1. ZnTe (space group P6422): GGA-PBE volume 26.4 Å³ per atom; vs lab value: ZnTe (F-43m): volume = 28.08 Å³/atom (diffraction)